Q: What does PET-MAD-S 1.6+D3(BJ) (machine-learned potential) give for hexagonal AlBNSb (#187)?
A: The formation energy is 0.32 eV/atom.

Task: estimate the PET-OMat-S (machine-learned potential) result for tetragonal ordered SnSe0.25Te0.75 (#123) ((001) in-plane biaxial strain of -4.5%).
Answer: energy relative to the unstrained cell 51.71 meV/atom and mean in-plane stress, positive in tension -6.651 GPa

Q: What does GGA-PBEsol give for LaNi4Cu (P-6m2) (+1.5% uniaxial strain along [0001])?
A: The calculated band gap is 0.00 eV.
Measurements on unstrained LaNi4Cu (Haucke compound, P6/mmm) find a band gap of 0 eV (a metal, no gap).

Q: What does HSE give for tetragonal Ca2HfO6V (#123) (keeping the Ca2TiVO6 lattice) (remark: doubtful)?
A: The magnetic moment is 0.10 μB/atom.

Task: estimate the r2SCAN+rVV10 result for tetragonal O5TaV (#107) (keeping the TaNbO5 lattice).
Answer: calculated band gap 0.30 eV

Q: What does CHGNet 0.3.0 (machine-learned potential) give for tetragonal HfO2?
A: The volume is 11.3 Å³/atom.
As measured, HfO2 (P21/c) has a volume of 11.53 Å³/atom (diffraction).

Task: estimate the GFN1-xTB (tight binding) result for monoclinic ordered NiGe0.25Si0.75 (#6) ((001) plane strained biaxially by +3%, remaining dimensions unchanged) (remark: doubtful: it relaxed to a cell whose proportions differ from the given one's by over 8%).
Answer: energy relative to the unstrained cell 16.06 meV/atom and mean in-plane stress, positive in tension 5.338 GPa

Q: What does MACE-MPA-0 (machine-learned potential) give for orthorhombic CoPt (#51) (remark: without LO-TO splitting)?
A: The highest zone-center phonon is 211 cm-1.

Q: What does r²SCAN give for fcc Ru?
A: The density of states within about 0.2 eV of the Fermi level is 1.038 states/eV per atom and the mean Fermi velocity is 7.043 10⁵ m/s.

Q: What does GGA-PBE give for hexagonal Cd5Pt5Sr2 (#187)?
A: The density is 10.90 g/cm³, the mean distance to the nearest neighbour is 2.882 Å, the lattice constant a is 5.703 Å, the lattice constant c is 9.264 Å and the mean distance from the Pt site to its first shell of neighbours is 2.822 Å.

Task: estimate the HSE result for trigonal AlBiGaSb (#156).
Answer: calculated band gap 0.00 eV

Q: What does SCAN give for HgB2TiO6 (R-3)?
A: The calculated smallest direct gap is 2.859 eV.

Task: estimate the GGA-PBEsol result for orthorhombic ordered Si0.5Ge0.5 (#40) (+1.6% strain along [100], no Poisson relaxation).
Answer: energy relative to the unstrained cell 2.714 meV/atom and uniaxial stress, positive in tension 2.515 GPa

Q: What does PET-OMAD-S+D3(BJ) (machine-learned potential) give for rhombohedral AgAlO2 (#166)?
A: The volume is 10.1 Å³/atom.
Experiment gives AgAlO2 (P63/mmc) a volume of 11.09 Å³/atom (diffraction).

Task: estimate the GGA-PBEsol result for Ba3ZrHf2O9 (Cmmm) (remark: doubtful).
Answer: hole mass (harmonic mean over directions) 1.198 m_e

Task: estimate the r²SCAN result for monoclinic ordered In0.5Al0.5P0.5As0.5 (#6) (-1.5% axial strain in the [010] direction).
Answer: lattice constant a 7.121 Å, lattice constant b 4.024 Å, lattice constant c 10.05 Å, density 4.285 g/cm³, mean distance to the nearest neighbour 2.456 Å and shortest distance from P to its first shell of neighbours 2.375 Å

Q: What does SevenNet-l3i5 (machine-learned potential) give for trigonal Al2C2Cr2HfNb (#156)?
A: The lowest optical phonon at the zone centre (negative if imaginary) is 59.87 cm⁻¹.

Q: What does GGA-PBEsol give for monoclinic ordered ZnSe0.5S0.25Te0.25 (#6) ((010) in-plane biaxial strain of +1.5%)?
A: The electron effective mass is 0.10 m_e.

Q: What does GGA-PBE give for rhombohedral BiLi2O6Sb (#146)?
A: The electron effective mass is 0.47 m_e.

Task: estimate the GGA-PBEsol result for Ba2ZrTiO6 (P4mm) (-2% biaxial strain in the (110) plane).
Answer: energy relative to the unstrained cell 10.78 meV/atom and mean in-plane stress, positive in tension -6.609 GPa

Task: estimate the GGA-PBEsol result for orthorhombic Br2Cd3Cl2F2 (#69) (+2% axial strain in the [010] direction).
Answer: calculated band gap 2.06 eV

Q: What does MACE-MPA-0 (machine-learned potential) give for monoclinic C7Sn (#8)?
A: The formation energy is 0.61 eV/atom.

Q: What does PBEsol0 give for monoclinic InN3ScY (#8)?
A: The calculated smallest direct gap is 3.001 eV.

Task: estimate the PET-OMAD-S (machine-learned potential) result for monoclinic ordered CdS0.5Se0.5 (#8).
Answer: volume 26.4 Å³/atom